compound; space group; theory; volume [Å³/atom]; experiment
ZrGeTe4; Cmc21; PBE; 32; volume 29.04 Å³/atom (150 K, diffraction)
cubic Mg2Si (magnesium silicide); Fm-3m, cubic; revPBE+D3; 20; volume 21.22 Å³/atom (diffraction)
LaCuOSe; P4/nmm; r2SCANh; 18; volume 18.19 Å³/atom (diffraction)
Cs2SO4; Pnma; r2SCANh; 20; volume 20.13 Å³/atom (diffraction)
β-Mo2Bi2O9; -; B3LYP; 16; volume 14.81 Å³/atom (diffraction)
B1 calcium sulfide; -; PBE; 23; volume 23.03 Å³/atom (diffraction)
CeB6; Pm-3m; vdW-DF3-opt2; 10; volume 10.16 Å³/atom (338 K, diffraction)
Ba2HgS5; Pnma; revPBE+D3; 27; volume 27.67 Å³/atom (293 K, diffraction)
monoclinic PbAg7P3S12; P21/c, monoclinic; LDA; 20; volume 21.37 Å³/atom (293 K, diffraction)
cubic TiBr4 (titanium tetrabromide); Pa-3, cubic; OFR2; 34; volume 35.67 Å³/atom (diffraction)
trigonal Zn2CaP2; P-3m1, trigonal; RPBE; 20; volume 19.31 Å³/atom (diffraction)
hexagonal ReB4 (rhenium tetraboride); P63/mmc, hexagonal; r2SCAN; 8; -